According to hybrid DFT (HSE06), triclinic AlAgSeS [P1] has a computed bandgap of 2.9 eV.
At the hybrid DFT (HSE06) level, monoclinic YCaBaKTe4 [P2/m] shows a computed bandgap of 2.1 eV.
According to r²SCAN+U, triclinic LiNd5Cu2TaS6O42Te6 [P1] (remark: 4f levels left out) has a computed bandgap of 0.6 eV.
At the evGW0 level, VAsO4 [P213] shows a computed bandgap of 5.6 eV.
At the DFT (r2SCAN) level, Cu2FeGaO4 [P2/m] shows a computed bandgap of 0.7 eV. Experiment gives CuGa0.5Fe0.5O2 (alloy, delafossite, R-3m) an optical gap of 3.4 eV (film, direct).
At the r²SCAN+U+rVV10 level, monoclinic CoNi2NaO6 [P2/m] shows a computed bandgap of 1.6 eV.
At the DD-RSH-CAM with spin-orbit coupling level, orthorhombic Sn5Al3Ir8Ta8Li3 [Pmm2] shows a computed bandgap of 1.0 eV.
According to r²SCANh, Zn15PbGe8Si8As32 [P-4] (no spin) has a computed bandgap of 0.3 eV.
According to hybrid DFT (HSE06), rhombohedral Sc4Mg3N6 [R-3m] has a computed bandgap of 2.0 eV.
At the hybrid DFT (HSE06) level, cubic NbAg3Se4 [P-43m] shows a computed bandgap of 2.2 eV.
At the hybrid DFT (HSE06) level, trigonal Cd2MgO3 [P-3m1] shows a computed bandgap of 2.1 eV.
According to G0W0 with spin-orbit coupling, B3 MgTe has a computed bandgap of 3.9 eV. As measured, MgTe (F-43m) has a band gap of 3.5 eV (quoted in the Experimental column of Table 1).
According to PBE0, monoclinic Ac2SiO5 [P21/c] has a computed bandgap of 6.2 eV.
According to DD-RSH-CAM with spin-orbit coupling, tetragonal Sr4GeTe2 [I-42d] has a computed bandgap of 1.6 eV.
At the hybrid DFT (HSE06) level, monoclinic Sn3CaF12 [P21] shows a computed bandgap of 4.9 eV.
According to DFT (r2SCAN), orthorhombic SnZnRb2O4 [Pca21] has a computed bandgap of 2.6 eV.